Simulation summary

compound, symmetry, case, theory, remark, result, measured
CaInGeH, P3m1, -, PBE0, -, mean atomic volume 20 Å³/atom, -
TaNbSi3As, Cm, -, r²SCAN, -, mass density 7.132 g/cc; ⟨dNN⟩ 2.582 angstrom; unit-cell edge length a 9.380 angstrom; unit-cell parameter b 2.885 angstrom; cell length c 8.248 angstrom; lattice angle β of the conventional cell 115.4 °, -
ordered Ta0.5Nb0.5OBr2I, "Cm, no. 8", -, HSE06+D3(BJ), doubtful, average electron effective mass 1.18 m_0, -
InB2As2Sb, "Imm2, no. 44", -, PET-OMAD-S (machine-learned potential), without LO-TO splitting, highest phonon wavenumber at q = 0 (without LO–TO splitting) 629 1/cm, -
Al3P2Sb, I-4m2, -1% uniaxial strain along [001], QSGW, -, calculated Eg^dir 2.244 eV, -
LaAgMgCd4, "P4/mmm, no. 123", -, r2SCAN+rVV10, -, average DOS within approximately ±0.2 eV of the Fermi level 0.659 states/eV per atom, -
ordered In0.2Ga0.8P0.6Sb0.4, "R3m, no. 160", -, SG4, without LO-TO splitting, highest phonon wavenumber at q = 0 (without LO–TO splitting) 356 1/cm, -
K2PbSTe, "P21/m, no. 11", shear strain of +2.4% between the [100] and [010] directions, HISS+SOC, -, calculated bandgap energy 1.6 eV, -
TaPd5, "P2/m, no. 10", -, r²SCAN, -, average DOS within approximately ±0.4 eV of the Fermi level 0.479 states/eV per atom, -
HfMg, "P4/nmm, no. 129", -, r²SCAN, -, mass density 7.493 g/cc; ⟨dNN⟩ 3.051 angstrom; unit-cell edge length a 3.056 angstrom; cell length c 9.625 angstrom; ⟨d⟩ from the Mg site to its 12 NNs 3.211 angstrom, -
BaTiS3, "C2/m, no. 12", -, PET-OMAD-S (machine-learned potential), -, K0 45 GPa, "BaTiS3 (P63/mmc): bulk modulus 55.4 GPa (powder, synchrotron XRD in a diamond anvil cell)"
SrCaNCl, "R-3m, no. 166", -, WC, -, average electron effective mass 0.58 m_0, -